[MACE-MPA-0 (machine-learned potential)] CuPt-ordered GaInSb2: volume = 33.0 A^3/atom
[r2SCAN+rVV10] Zr2WVO8 (Cmmm): volume = 12.0 A^3/atom
[PBE0@PBE] wurtzite GeSi: calculated band gap = 1.59 eV; vs experimental value: Si0.5Ge0.5 (alloy, amorphous): optical gap 1.45 eV (film, hydrogenated a-Si,Ge:H, about 50 at.% Ge, glow discharge, Tauc plot)
[DFT-PBEsol] hexagonal Ta5Si3 (P63/mcm): a-axis length = 7.463 angstrom, lattice parameter c = 5.220 angstrom, crystallographic density Dx = 13.04 g/cm3, avg. NN distance rNN = 2.589 angstrom; vs experimental value: a = 7.459, c = 5.215 Å (Mn5Si3 type), density 13.06 g/cm³ (hexagonal, theoretical density)
[DFT-r2SCAN] GaMg2P4V (I-4, tetragonal), (100) biaxial strain, ε = +2%: lattice parameter c = 10.96 angstrom, crystallographic density Dx = 2.722 g/cm3, avg. NN distance rNN = 2.357 angstrom, shortest Mg–X distance (X in the first shell) = 2.568 angstrom, maximum first-shell bond length around magnesium = 2.581 angstrom, εzz (z normal to the (100) plane) = -2.513 %
[DFT (LDA)] GeO6Sc2Ti (R3, rhombohedral), (0001) plane strained biaxially by +2%, remaining dimensions unchanged: CBM effective mass = 2.46 mₑ
[DFT-PBE] MgCl2 (P42/mnm), -1% biaxial strain in the (001) plane: directionally averaged hole effective mass (harmonic mean) = 1.520 mₑ, strain energy per atom = 0.853 meV per atom, mean in-plane stress (negative in compression) = -0.587 GPa
[DFT-PBE] aluminum (Al): N(E) within ~0.2 eV of EF = 0.395 states/eV per atom, mean magnitude of the group velocity on the Fermi surface = 15.06 10⁵ m/s, polycrystalline shear modulus in the Voigt-Reuss-Hill approximation = 31.54 GPa, E_Hill = 83.45 GPa, second-order elastic constant C11 = 114.4 GPa, second-order elastic constant C12 = 60.46 GPa; vs experimental value: shear modulus 27 GPa (291 K), Young's modulus 72 GPa (fcc, 298 K), C11 108.2 GPa (single crystal, 293 K, isothermal), C12 61.3 GPa (cubic, single crystal, 298 K)
[EAM (force field)] L10 PdPt (P4/mmm, tetragonal): energy relative to the ordered R-3m structure = 13.94 meV per atom
[PET-OMat-S (machine-learned potential)] Mg2STe2Zn (P3m1, trigonal): polycrystalline shear modulus in the Voigt-Reuss-Hill approximation = 13.29 GPa, E_Hill = 35.81 GPa, second-order elastic constant C11 = 54.68 GPa, second-order elastic constant C12 = 29.64 GPa, second-order elastic constant C13 = 26.46 GPa, second-order elastic constant C33 = 80.33 GPa
[optB88-vdW] Mg5ZnO6 (Cmmm), at 5 GPa: calculated band gap = 2.85 eV
[HSE06@PBE] Cd2SeTe (Ima2): calculated band gap = 1.00 eV
[DFT-PBEsol] Al5As2P3 (R3m, rhombohedral): calculated band gap = 1.15 eV
[DFT-PBEsol] Au2La (Imma, orthorhombic): volume = 22.9 A^3/atom
[PET-OMAD-S (machine-learned potential)] HfSnS4 (I212121): E_form = -0.84 eV/atom
[DFT-PBE] hexagonal yttrium oxide (P-3m1, trigonal), (0001) biaxial strain, ε = +0.5%: directionally averaged hole effective mass (harmonic mean) = 0.920 mₑ, strain energy per atom = 0.589 meV per atom, mean in-plane stress (negative in compression) = 1.365 GPa
[DFT-PBEsol] Sr2TiFeO6 (Fm-3m) (remark: doubtful): N(E) within ~0.2 eV of EF = 0.322 states/eV per atom, spin polarization near the Fermi level = -98.84 %, largest on-site spin moment = 1.559 Bohr magnetons
[DFT-PBEsol] Cu3Ti-type Cu3Sn: a-axis length = 4.264 angstrom, unit-cell edge length b = 5.444 angstrom, lattice parameter c = 4.776 angstrom, crystallographic density Dx = 9.268 g/cm3, avg. NN distance rNN = 2.598 angstrom, shortest Sn–X distance (X in the first shell) = 2.694 angstrom; vs experimental value: a = 4.32, b = 5.49, c = 4.74 Å (diffraction, on the paper's own axes), density 8.9 g/cm³ (orthorhombic Cu3Ti type)
[PET-OMat-S (machine-learned potential)] AuHf2 (I4/mmm, tetragonal): volume = 20.6 A^3/atom; vs experimental value: volume 20.19 Å³/atom (diffraction)
[DFT-PBEsol] GeSi3TaTi3 (Pm, monoclinic): E_form = -0.51 eV/atom
[DFT-PBEsol] Ba3Al2Si2 (Immm), +3% biaxial strain in the (010) plane: volume = 31.5 A^3/atom; vs experimental value: unstrained Ba3Al2Si2 (Immm): volume 29.86 Å³/atom (diffraction)
[GFN1-xTB (tight binding)] W2Mo2S3Se5 (P3m1), +1.6% biaxial strain in the (0001) plane, other dimensions held: strain energy per atom = 5.463 meV per atom, mean in-plane stress (negative in compression) = 2.889 GPa
[DFT-r2SCAN] AlFeLi2O4 (Pc, monoclinic): largest on-site spin moment = 4.040 Bohr magnetons
[rigid-ion Morse (force field)] GeSi3O8 (P321), P321 order with 50% unlike pairs: volume = 17.6 A^3/atom
[DFT-PBEsol] AsIn4P2Sb (P-4m2, tetragonal), (001) biaxial strain, ε = +0.75%: εzz (z normal to the (001) plane) = -0.836 %
[rev-vdW-DF2] MoSe2Te2W (P-6m2, hexagonal): E_form = -0.37 eV/atom
[DFT-PBEsol] As4V3W (P-3m1, trigonal): volume = 15.0 A^3/atom
[DFT-r2SCAN] Pd2SeTe, ultrathin sheet: E_form = -0.16 eV/atom
[r2SCAN+rVV10] Sn4SSeTe6 (Pm): N(E) within ~0.4 eV of EF = 0.479 states/eV per atom
[DFT-r2SCAN] SrAl2HfO6 (I-42m): CBM effective mass = 1.12 mₑ
[HSE06@PBE] paraelectric cesium dihydrogen phosphate, (001) biaxial strain, ε = +1.5%: calculated band gap = 6.78 eV
[DFT-PBEsol] FeHfO6Sr2 (P4/mmm, tetragonal), using the Sr2RuFeO6 cell parameters: calculated band gap = 0.00 eV